DFT results

alpha-molybdenum trioxide in Pnma, #62; r²SCANh; theoretical band gap: 3.23 eV [experiment: band gap = 2.9 eV (direct)]
rock-salt RbBr in Fm-3m; BLYP; TO phonon at Γ: 69.9 cm⁻¹ [experiment: zone-centre TO phonon = 89.3 cm⁻¹ (infrared absorption maximum)]
spinel CdCr2Se4 in Fd-3m; r2SCAN; lattice constant a: 10.806 Å [experiment: a = 10.755 Å (spinel)]
rock-salt tantalum carbide; rVV10; volume: 11.4 Å³ per atom [experiment: volume = 11.04 Å³/atom (diffraction)]
CaB6 in Pm-3m; HSEsol; volume: 10.0 Å³ per atom [experiment: volume = 10.17 Å³/atom (diffraction)]
bismoclite (bismuth oxychloride); r2SCAN; formation energy: -1.42 eV per atom [experiment: formation enthalpy = -369 kJ/mol, or -1.27 eV/atom (tetragonal)]
PbO (lead(II) oxide) in P4/nmm, #129; B3LYP (remark: it relaxed far from the starting structure); static dielectric constant: 11.5 [experiment: static permittivity = 25.9 (tetragonal, 298 K)]
Ta-Pt compound TaPt3 in P21/m, #11; r²SCANh; formation energy: -0.83 eV per atom
K2Mg(CO3)2 (potassium magnesium carbonate) in R-3m, #166; optB88-vdW; theoretical band gap: 4.11 eV
nickel silicide Ni31Si12 in P321, #150; PBE0; lattice constant a: 6.568 Å; lattice constant c: 12.203 Å [experiment: a = 6.671, c = 12.288 Å (diffraction)]
Sr3Cr2O8 in R-3m; r²SCANh; theoretical band gap: 1.50 eV
orthorhombic calcium hydride; HSEsol; theoretical band gap: 3.90 eV
pyrite-type nickel diselenide; PBE+U; theoretical least direct gap: 1.16 eV
coulsonite (V2FeO4); HSE06; isotropic shear modulus: 59.4 GPa; isotropic Young's modulus: 161 GPa; isotropic Poisson's ratio: 0.353
CdEuGeSe4 in Ama2, #40; vdW-DF3-opt2; spin moment of Eu: 6.75 μB
spinel cadmium ferrite in Fd-3m, #227; HSE06+D3; formation energy: -1.56 eV per atom [experiment: formation enthalpy = -1065 kJ/mol (298 K)]
tetragonal thallium monoselenide; PBE0; theoretical least direct gap: 1.89 eV [experiment: smallest direct gap = 0.99 eV (in the basal plane, polarised optical measurement)]
NbN in Fm-3m; vdW-DF3-opt2; bulk modulus: 323 GPa [experiment: bulk modulus = 319 GPa (on a polycrystal)]
tetragonal CsAuCl3 perovskite in I4/mmm; BLYP; lattice constant a: 7.897 Å; lattice constant c: 11.670 Å [experiment: a = 7.49, c = 10.87 Å (tetragonal perovskite superlattice)]
spinel zinc manganite; revPBE+D3; highest phonon at Γ with LO-TO splitting: 669 cm⁻¹
inverse spinel nickel ferrite in Imma, #74; vdW-DF2; formation energy: -1.46 eV per atom [experiment: NiFe2O4 (Fd-3m): formation enthalpy = -1081.1 kJ/mol]
ytterbium silver germanide YbAgGe in P-62m, #189; LDA; spin moment of Yb: 0.00 μB [experiment: ordered moment = 1.62 μB (for Yb, neutron diffraction)]
wurtzite ZnS in P63mc, on the r2SCAN structure; r²SCAN with independent particles and HSE06's gap, at long wavelengths; refractive index: 2.28; birefringence: 0.0170 [experiment: ZnS (cubic, F-43m): refractive index = 2.4 (at 632 nm, 298 K); ZnS (wurtzite, P63mc): size of the birefringence = 0.004 (single crystal, at 1400 nm)]
barium samarium zinc oxide BaSm2ZnO5 in Pnma, #62; HSEsol; volume: 14.2 Å³ per atom [experiment: volume = 14.64 Å³/atom (diffraction)]